Calculated properties

Calculations on VCoGe in I4mm with HSE yield a formation enthalpy of 0.04 eV atom⁻¹. Calculations on Ag₅Cu₃ in Amm2 (uniaxial [010] strain of -0.8%) with PET-OMAD-S (machine-learned potential) yield a volume per atom of 14.7 A^3/atom. Calculations on Cu3Au-type Ni₃Sn with LDA yield a ⟨vF⟩ of 1.448 10⁵ m/s. Calculations on K₂TiN₂ in P-3m1 with GGA-PBEsol yield a density of states within about 0.2 eV of the Fermi energy of 0.443 states/eV per atom. With LMBJ, we obtain for Y₃GaO₆ in Cmc2₁ (+2% isotropic strain within the (001) plane) a calculated energy gap of 5.91 eV. In experiments on unstrained Y3GaO6 (Cmc21), the band gap is 5.49 eV (powder, UV-visible absorption). Calculations on RuIrO₄ in Cmmm (uniaxial [010] strain of +1%) with r²SCAN yield a lattice parameter a of 6.413 Å, a length of lattice vector b of 6.359 Å, a length of lattice vector c of 3.137 Å, a mass per unit volume of 9.275 g/cm³, an average nearest-neighbor distance of 1.960 Å and a d_min(Ru–first shell) of 1.955 Å. Calculations on PbHgS2 in P4/mmm (on the lattice of PbCdS2) with HSE yield a density of states within about 0.2 eV of the Fermi energy of 0.158 states/eV per atom and a ⟨vF⟩ of 8.543 10⁵ m/s. Calculations on D019 WCo₃ (+1.2% isotropic strain within the (0001) plane) with HSE (remark: doubtful) yield an E_strain of 6.236 meV atom⁻¹ and an average of the two in-plane principal stresses (tension taken as positive) of 6.408 GPa.